Experimentally, YbAs (Fm-3m) has a density of 8520 kg/m³ (NaCl structure, single crystal, X-ray lattice constants).
Q: What does DFT-PBEsol give for YbAs [Fm-3m]?
A: The D_calc is 9.170 g/cm³.

Task: estimate the HSE06+D3(BJ) result for Hf2VS2Se4 [P-3m1] (+1.6% uniaxial strain along [0001]).
Answer: magnetization M 0.11 Bohr magnetons per atom

Q: What does MACE-MPA-0 (machine-learned potential) give for Ti6IrCo [I4/mmm] (+6.75% shear strain between [110] and [001])?
A: The E_strain is 16.55 meV atom⁻¹ and the σ_shear is 5.075 GPa.

Q: What does DFT-r2SCAN give for γ-titanium aluminide (-0.5% [001] uniaxial strain)?
A: The mean strain normal to the load axis is 0.144 %.

Q: What does PBEsol+DMFT give for Mg3MoN4 [Pmn2_1, no. 31]?
A: The largest long-lived d-shell local moment in the paramagnetic state is 0.029 μB and the largest instantaneous d-shell magnetic moment is 1.648 μB.

Task: estimate the rev-vdW-DF2 result for Al6SSe5 [P3m1, no. 156] (biaxial ε∥ = +3%, (0001) plane).
Answer: mean atomic volume 25.5 Å^3/atom

Q: What does r²SCAN+D3(BJ) give for ordered In0.25Ga0.75S [R3m, no. 160]?
A: The mean atomic volume is 22.7 Å^3/atom.

Q: What does DFT-r2SCAN give for Mg2Se2TeZn [I-4m2, no. 119] ([100], [001] shear strain component = +1.12%)?
A: The E_strain is 0.255 meV atom⁻¹ and the σ_shear is 0.265 GPa.

Task: estimate the DFT-PBEsol result for Cs2ZnSi [Cmcm] (-1% biaxial strain in the (001) plane) (remark: doubtful).
Answer: electron effective mass 0.39 m₀

Q: What does DFT-PBEsol give for Al4In2P5Sb [P3m1, no. 156]?
A: The computed direct band gap is 0.586 eV.

Task: estimate the DFT-r2SCAN result for iron digermanide [I4/mcm, no. 140] (+1.5% [001] uniaxial strain).
Answer: magnetization M 0.57 Bohr magnetons per atom

Q: What does MACE-MPA-0 (machine-learned potential) give for ordered FeNi2In0.75Ga0.25 [Pm-3m, no. 221]?
A: The elastic stiffness c11 is 148.5 GPa, the elastic stiffness c12 is 148.5 GPa and the elastic stiffness c44 is 85.58 GPa.

Task: estimate the r²SCAN+D3(BJ) result for alpha-As2Te3 [C2/m] (+3% uniaxial strain along [001], other dimensions held).
Answer: mean nearest-neighbor separation 2.701 angstrom, distance from arsenic to the closest atom in its first coordination shell 2.638 angstrom and first-shell As bond distance (max.) 3.011 angstrom

Task: estimate the DFT-PBEsol result for ordered SnCdSe0.5Te1.5 [C2/m, no. 12].
Answer: mean atomic volume 27.8 Å^3/atom

Q: What does OFR2 give for BaHfO6Sn2 [P4mm, no. 99]?
A: The formation energy is -2.43 eV/atom.

Q: What does DFT-PBEsol give for Ag2Al5Cu [Cmmm, no. 65] (biaxial ε∥ = -1.5%, (010) plane)?
A: The computed band gap is 0.00 eV.

In the lab, InSe (P-6m2) shows a band gap of 1.31 eV (4 K, near-band-edge photoluminescence peak).
Q: What does HSE06+D3(BJ) give for ε-indium monoselenide?
A: The computed band gap is 1.18 eV.

Task: estimate the DFT-r2SCAN result for BaGaPd2 [R-3m, no. 166] (biaxial ε∥ = -0.5%, (0001) plane).
Answer: DOS within ~0.2 eV of EF 0.455 states/eV per atom, Fermi-surface average of vF 5.391 10⁵ m/s, E_strain 0.654 meV atom⁻¹ and average in-plane normal stress (+ tensile, − compressive) -0.687 GPa

Q: What does DFT-r2SCAN give for Cr2GeMnS6 [R3, no. 146] (R3-type order, 38% pairs of dissimilar atoms)?
A: The formation energy is -0.77 eV/atom.

Task: estimate the WC result for BiC3LuN6 [R3, no. 146] (biaxial ε∥ = -2%, (0001) plane).
Answer: computed direct band gap 2.917 eV

Q: What does r²SCAN+D3(BJ) give for Ru6Ti5W [Cmmm, no. 65]?
A: The mean atomic volume is 14.3 Å^3/atom.

Task: estimate the DFT-r2SCAN result for scheelite-type SrMoO4 [I41/a].
Answer: electron effective mass 2.52 m₀

Task: estimate the SevenNet-l3i5 (machine-learned potential) result for BaPbSn2O6 [R32].
Answer: mean atomic volume 14.4 Å^3/atom

Q: What does r²SCAN+D3(BJ) give for Au2ClF3 [P-1, no. 2] (remark: doubtful: it includes the strain energy of another functional's geometry)?
A: The formation energy is -0.81 eV/atom.